Calculated properties

Ge3Si3N8 (P-6), C substituting for N (next to 3 Ge), 1 in 16 / GGA-PBEsol / cell parameter a: 7.887 Å / c-axis lattice parameter: 2.986 Å / mean dopant-site bond length (CN = 3): 1.890 Å / volumetric strain based on volume per atom: 1.141 %
1T-SnSe2, In substitutional on Sn, doped at 1 in 9, biaxially strained by -1% in the (0001) plane / rev-vdW-DF2 / cell parameter a: 3.803 Å / c-axis lattice parameter: 6.141 Å / mean dopant-site bond length (CN = 6): 2.764 Å / volumetric strain based on volume per atom: -0.273 %
MoWS2Se2 (P-6m2), Sb substitutional on Se, 1 in every 8 substituted / r2SCAN+D3(BJ) / cell parameter a: 3.232 Å / c-axis lattice parameter: 12.89 Å / mean dopant-site bond length (CN = 3): 2.766 Å / volumetric strain based on volume per atom: 1.559 %
TiVRuC (P-3m1), Ir substituting for Ru, 25% Ir / GGA-PBEsol / cell parameter a: 2.884 Å / c-axis lattice parameter: 13.01 Å / mean dopant-site bond length (CN = 12): 2.790 Å / volumetric strain based on volume per atom: 0.247 %
NiCoGeSi (P21/m) / GGA-PBEsol / cell parameter a: 5.242 Å / cell length b: 3.205 Å / c-axis lattice parameter: 5.835 Å / mass density: 7.398 g cm⁻³ / mean nearest-neighbor separation: 2.280 Å / lattice parameter β (conventional cell): 90.22 degrees
MoTaS2Se2 (P-6m2), Re substitutional on Ta, 1 in every 4 substituted / PBE+D3(BJ) / cell parameter a: 3.263 Å / c-axis lattice parameter: 12.32 Å / mean dopant-site bond length (CN = 6): 2.414 Å / volumetric strain based on volume per atom: -1.466 %
SnGe (R-3m), In substituting for Sn, 1 in 14 / GGA-PBEsol / cell parameter a: 4.313 Å / c-axis lattice parameter: 21.22 Å / mean dopant-site bond length (CN = 4): 2.661 Å / volumetric strain based on volume per atom: -0.163 %
W4S5Te3 (P3m1), Sb substitutional on Te (site 2 of 3), 11.1% Sb substitution / rev-vdW-DF2 / cell parameter a: 3.279 Å / c-axis lattice parameter: 26.28 Å / mean dopant-site bond length (CN = 3): 2.800 Å / volumetric strain based on volume per atom: -0.508 %
TiSrO3 (P4/mmm), Bi substitutional on Sr, doped at 1 in 6, biaxially strained by +1% in the (001) plane / GGA-PBE / cell parameter a: 3.981 Å / c-axis lattice parameter: 3.892 Å / mean dopant-site bond length (CN = 12): 2.768 Å / volumetric strain based on volume per atom: -0.651 %
FeSi-type CoGe, In substitutional on Ge, 1 in every 16 substituted / GGA-PBEsol / cell parameter a: 4.602 Å / mean dopant-site bond length (CN = 13): 2.704 Å / volumetric strain based on volume per atom: 1.711 %
c-BN, Zn substitutional on B, 12.5% Zn substitution / GGA-PBE / cell parameter a: 3.754 Å / mean dopant-site bond length (CN = 4): 1.806 Å / volumetric strain based on volume per atom: 11.16 %
CuAl2-type NiTa2 / LDA / cell parameter a: 6.121 Å / c-axis lattice parameter: 4.771 Å / mass density: 15.63 g cm⁻³ / mean nearest-neighbor separation: 2.525 Å / minimum nearest-neighbour distance: 2.385 Å [measured: a = 6.197, c = 4.86 Å (diffraction)]
MoGeSi (C2/m) / GGA-PBEsol / cell parameter a: 8.632 Å / cell length b: 3.245 Å / c-axis lattice parameter: 6.506 Å / mass density: 7.736 g cm⁻³ / mean nearest-neighbor separation: 2.604 Å / lattice parameter β (conventional cell): 112.1 degrees
AlGa2InSb4 (P3m1), Ge substitutional on Sb (next to 3 Al and 1 Ga), 1 in every 16 substituted / GGA-PBE / cell parameter a: 4.428 Å / c-axis lattice parameter: 14.69 Å / mean dopant-site bond length (CN = 4): 2.520 Å / volumetric strain based on volume per atom: -1.579 %
AlB2-type TaB2 (P6/mmm) / r²SCAN / cell parameter a: 3.094 Å / c-axis lattice parameter: 3.308 Å [measured: a = 3.088, c = 3.226 Å (hexagonal)]
GaAlPSb (R3m) / GGA-PBE / cell parameter a: 4.131 Å / c-axis lattice parameter: 20.38 Å
Co, (001)-cut slab, approximately 14 Å thick / GGA-PBEsol / cell parameter a: 2.454 Å / mean nearest-neighbor separation: 2.421 Å / vertical height h between the lowest and highest atoms: 12.00 Å
HfN (P63/mmc) / GGA-PBEsol / cell parameter a: 3.128 Å / c-axis lattice parameter: 5.391 Å / mass density: 14.00 g cm⁻³ / mean nearest-neighbor separation: 2.253 Å / minimum nearest-neighbour distance: 2.253 Å [measured: HfN (Fm-3m): density = 13.8 g/cm³]
Al2O3, (0001)-cut slab, approximately 9 Å thick / GGA-PBEsol / cell parameter a: 4.780 Å / mean nearest-neighbor separation: 1.798 Å / vertical height h between the lowest and highest atoms: 6.677 Å
2H-CuScO2 (P63/mmc) / GGA-PBEsol / cell parameter a: 3.203 Å / c-axis lattice parameter: 11.28 Å / mass density: 4.655 g cm⁻³ / mean nearest-neighbor separation: 1.885 Å / minimum nearest-neighbour distance: 1.811 Å [measured: a = 3.216, c = 11.408 Å (50 K, diffraction)]
InGaNAs (R3m) / GGA-PBE / cell parameter a: 3.808 Å / c-axis lattice parameter: 18.76 Å
Ag4RbCsI6 (Amm2) / GGA-PBEsol / cell parameter a: 5.799 Å / cell length b: 11.20 Å / c-axis lattice parameter: 13.99 Å
Au2O3 (Fdd2) / GGA-PBEsol / cell parameter a: 10.47 Å / cell length b: 12.83 Å / c-axis lattice parameter: 3.922 Å / mass density: 11.14 g cm⁻³ / mean nearest-neighbor separation: 1.982 Å / minimum nearest-neighbour distance: 1.962 Å [measured: a = 10.52, b = 12.827, c = 3.838 Å (diffraction, on the paper's own axes), density = 11.33 g/cm³]
L12 FeNi3 (Pm-3m) / GGA-PBEsol / cell parameter a: 3.488 Å / mass density: 9.077 g cm⁻³ / mean nearest-neighbor separation: 2.466 Å / minimum nearest-neighbour distance: 2.466 Å [measured: a = 3.54 Å (L1_2)]